DFT-LDA run on Pt2Si (space group Fm-3m, no. 225) finished: cell volume per atom = 15.0 Å3/atom [measured: Pt2Si (I4/mmm): volume 15.49 Å³/atom (diffraction)]
DFT (PBEsol) run on Ca2IrH5 (space group I4mm) (remark: doubtful) finished: total (electronic + ionic) dielectric constant = 13.7